{"formula": "GaAlNSb", "sg": "Pm", "xc": "DFT-PBE", "formation enthalpy [eV atom⁻¹]": -0.19}
{"formula": "Ba2ScTaO6", "sg": "Amm2", "xc": "PET-MAD-S 1.6 (machine-learned potential)", "average volume per atom [Å³ per atom]": 14.1}
{"formula": "GaAl2P2As", "sg": "Imm2", "xc": "DFT-PBE", "calculated lowest direct band-gap energy E_dir [eV]": 1.607}
{"formula": "HfZr2TiO8", "sg": "C222", "case": "+1% (001) biaxial strain", "xc": "DFT-r2SCAN", "average volume per atom [Å³ per atom]": 13.6}
{"formula": "CsKSn2Cl6", "sg": "P4/mmm", "case": "on the lattice of CsRbSn2Cl6", "xc": "HSE06@PBE", "calculated lowest direct band-gap energy E_dir [eV]": 1.060}
{"formula": "GeP2Se4", "sg": "I-4m2", "xc": "DFT (LDA)", "calculated electronic band gap [eV]": 0.00}
{"formula": "PtO2", "case": "2D form, under an in-plane biaxial strain of +0.8%", "xc": "MACE-MPA-0+D3(BJ) (machine-learned potential)", "strain energy [meV per atom]": 1.955, "average in-plane stress (tensile positive) [N/m]": 1.328}
{"formula": "cubic perovskite PbSnO3", "sg": "Pm-3m", "xc": "r2SCANh", "calculated lowest direct band-gap energy E_dir [eV]": 4.117, "expt.": "PbSnO3 (Fd-3m): band gap 2.8 eV (powder, UV-vis diffuse reflectance)"}